wurtzite AlAs by PBEsol+D3(BJ) -> elastic constant C33 152.8 GPa, elastic constant C44 30.31 GPa, Poisson's ratio (Hill average) 0.289, Vickers hardness (empirical estimate) 5.692 GPa, longitudinal speed of sound in a polycrystal 5.795 km/s, transverse speed of sound in a polycrystal 3.155 km/s [measured: AlAs (F-43m): Knoop hardness 5 GPa, longitudinal speed of sound 5.7 km/s (approximate, derived from GaAs/AlAs superlattice line frequencies with elastic model, along growth axis, Raman folded acoustic phonons); AlAs (zincblende, F-43m): Poisson's ratio 0.3]
BiF4Li in R-3m, No. 166 by DFT-LDA -> elastic constant C33 47.45 GPa, elastic constant C44 32.01 GPa, Poisson's ratio (Hill average) 0.339, longitudinal speed of sound in a polycrystal 3.689 km/s, transverse speed of sound in a polycrystal 1.820 km/s, elastic Debye temperature 260.4 K
SiC in P3m1 by DFT (PBEsol) -> elastic constant C33 536.2 GPa, elastic constant C44 120.0 GPa, Poisson's ratio (Hill average) 0.184, longitudinal speed of sound in a polycrystal 11.78 km/s, transverse speed of sound in a polycrystal 7.329 km/s, elastic Debye temperature 1093 K [measured: SiC (3C, F-43m): Debye temperature 1200 K (quoted as acoustic-phonon Debye temperature, approximate); SiC (P63mc): transverse speed of sound 7.64 km/s (ceramic, pressureless sintered Enhanced Hexoloy, residual porosity, density 3.156 g/cm3, ultrasonic); SiC (phase not stated): longitudinal speed of sound 12021 m/s (ceramic, direct sintered, density 3.147 g/cm3, ultrasonic); SiC (α, wurtzite, P63mc): Poisson's ratio 0.16]
HfO8SiZn4 in I-4, No. 82 by DFT (PBEsol) -> elastic constant C33 154.7 GPa, elastic constant C44 38.58 GPa, Poisson's ratio (Hill average) 0.385, longitudinal speed of sound in a polycrystal 5.344 km/s, transverse speed of sound in a polycrystal 2.311 km/s, elastic Debye temperature 336.2 K
Ca3SSe2 in P-6m2, No. 187 by PBE+D3 -> elastic constant C33 117.0 GPa, elastic constant C44 30.80 GPa
Al3As2Sb in P3m1, No. 156 by DFT (PBEsol) -> elastic constant C33 126.9 GPa, elastic constant C44 30.40 GPa, Poisson's ratio (Hill average) 0.270, Vickers hardness (empirical estimate) 5.254 GPa, longitudinal speed of sound in a polycrystal 5.320 km/s, transverse speed of sound in a polycrystal 2.984 km/s
Cs2PdC2 in P-3m1 by DFT (PBEsol) -> elastic constant C33 226.8 GPa, elastic constant C44 4.14 GPa, Poisson's ratio (Hill average) 0.324
Na2Se in P63/mmc, No. 194 by PBE+D4 -> elastic constant C33 31.45 GPa, elastic constant C44 16.15 GPa
Ba2ZrTiO6 in P4mm by DFT (PBE) -> elastic constant C33 186.9 GPa, elastic constant C44 86.26 GPa, Poisson's ratio (Hill average) 0.239, longitudinal speed of sound in a polycrystal 6.453 km/s, transverse speed of sound in a polycrystal 3.779 km/s, elastic Debye temperature 514.7 K
CaYPS in P4/mmm by DFT (PBEsol) -> elastic constant C33 171.5 GPa, elastic constant C44 42.03 GPa
AlN in P-6m2 by vdW-DF-C09 -> elastic constant C33 66.65 GPa, elastic constant C44 44.46 GPa
AlAs2B in P-4m2, No. 115 by DFT (PBEsol) -> elastic constant C33 188.9 GPa, elastic constant C44 72.40 GPa
BInP2 in P-4m2, No. 115 by DFT (r2SCAN) -> elastic constant C33 210.7 GPa, elastic constant C44 73.24 GPa
FNSr2 in R-3m, No. 166 by DFT (PBE) -> elastic constant C33 84.15 GPa, elastic constant C44 24.11 GPa, Poisson's ratio (Hill average) 0.251, longitudinal speed of sound in a polycrystal 4.688 km/s, transverse speed of sound in a polycrystal 2.704 km/s, elastic Debye temperature 332.2 K
HgH2 in P42/mnm by DFT-LDA -> elastic constant C33 41.36 GPa, elastic constant C44 10.60 GPa, Poisson's ratio (Hill average) 0.328
BGaNP in P3m1, No. 156, under 5 GPa pressure by DFT (PBE) -> elastic constant C33 457.8 GPa, elastic constant C44 85.02 GPa
GaN4Sc2Y in I4/mmm, No. 139, same cell size and shape as YSc2InN4 by r2SCAN+D3(BJ) -> elastic constant C33 218.7 GPa, elastic constant C44 131.4 GPa, Poisson's ratio (Hill average) 0.219, longitudinal speed of sound in a polycrystal 7.634 km/s, transverse speed of sound in a polycrystal 4.577 km/s, elastic Debye temperature 650.3 K
In2S3 in R-3m, No. 166, same cell size and shape as Sb2S3 by PBE+D3(BJ) -> elastic constant C33 15.31 GPa, elastic constant C44 8.97 GPa, Poisson's ratio (Hill average) 0.216
CaHf2O6Pb in P4/mmm, No. 123 by DFT (PBE) -> elastic constant C33 326.0 GPa, elastic constant C44 57.20 GPa, Poisson's ratio (Hill average) 0.283, longitudinal speed of sound in a polycrystal 5.737 km/s, transverse speed of sound in a polycrystal 3.154 km/s, elastic Debye temperature 432.4 K
SnGeSi6 in R3m by DFT-LDA -> elastic constant C33 167.8 GPa, elastic constant C44 48.78 GPa, Poisson's ratio (Hill average) 0.236, Vickers hardness (empirical estimate) 8.062 GPa, longitudinal speed of sound in a polycrystal 6.696 km/s, transverse speed of sound in a polycrystal 3.937 km/s
CuTh2 in I4/mcm, No. 140 by DFT (PBEsol) -> elastic constant C33 116.0 GPa, elastic constant C44 38.30 GPa, Poisson's ratio (Hill average) 0.320, longitudinal speed of sound in a polycrystal 3.259 km/s, transverse speed of sound in a polycrystal 1.676 km/s, elastic Debye temperature 192.8 K
MgZn2O3 in P3m1 by DFT (PBE) -> elastic constant C33 214.1 GPa, elastic constant C44 36.58 GPa, Poisson's ratio (Hill average) 0.345, longitudinal speed of sound in a polycrystal 6.285 km/s, transverse speed of sound in a polycrystal 3.059 km/s, elastic Debye temperature 443.6 K
AlP in R-3m, on the lattice of GaP by DFT (PBEsol) -> elastic constant C33 190.3 GPa, elastic constant C44 29.79 GPa, Poisson's ratio (Hill average) 0.305, longitudinal speed of sound in a polycrystal 7.774 km/s, transverse speed of sound in a polycrystal 4.114 km/s, elastic Debye temperature 500.0 K [measured: unstrained AlP (F-43m): Debye temperature 687 K (300 K)]
Pb3SSeTe in P3m1, No. 156 by DFT (PBEsol) -> elastic constant C33 73.52 GPa, elastic constant C44 47.36 GPa, Poisson's ratio (Hill average) 0.262, longitudinal speed of sound in a polycrystal 3.338 km/s, transverse speed of sound in a polycrystal 1.895 km/s, elastic Debye temperature 204.1 K
Cd2ZnS2Se in P3m1 by DFT (PBE) -> elastic constant C33 98.59 GPa, elastic constant C44 16.95 GPa
Si7Sn in I-42m, No. 121 by DFT (PBEsol) -> elastic constant C33 138.1 GPa, elastic constant C44 65.57 GPa, Poisson's ratio (Hill average) 0.236, Vickers hardness (empirical estimate) 8.190 GPa, longitudinal speed of sound in a polycrystal 7.186 km/s, transverse speed of sound in a polycrystal 4.225 km/s
AlCu2GaO4 in P-3m1, No. 164 by DFT (PBEsol) -> elastic constant C33 538.9 GPa, elastic constant C44 33.46 GPa
GaO3Sc in R32, No. 155 by revPBE -> elastic constant C33 256.2 GPa, elastic constant C44 67.77 GPa, Poisson's ratio (Hill average) 0.308, longitudinal speed of sound in a polycrystal 7.519 km/s, transverse speed of sound in a polycrystal 3.958 km/s, elastic Debye temperature 587.1 K
ReSSe in P-3m1, No. 164 by vdW-DF-cx -> elastic constant C33 70.71 GPa, elastic constant C44 16.34 GPa, Poisson's ratio (Hill average) 0.272
K2Na3Br5 in I4/mmm by DFT (PBEsol) -> elastic constant C33 41.85 GPa, elastic constant C44 6.68 GPa, Poisson's ratio (Hill average) 0.271, longitudinal speed of sound in a polycrystal 3.194 km/s, transverse speed of sound in a polycrystal 1.791 km/s, elastic Debye temperature 191.0 K
CsH2Rb in R-3m, No. 166 by DFT (PBE) -> elastic constant C33 19.62 GPa, elastic constant C44 8.40 GPa, Poisson's ratio (Hill average) 0.203, longitudinal speed of sound in a polycrystal 2.597 km/s, transverse speed of sound in a polycrystal 1.585 km/s, elastic Debye temperature 166.9 K
MoSSe in P-3m1, No. 164 by GFN1-xTB (tight binding) (remark: doubtful: it relaxed to a cell whose proportions differ from the given one's by over 8%) -> elastic constant C33 61.59 GPa, elastic constant C44 5.79 GPa, Poisson's ratio (Hill average) 0.304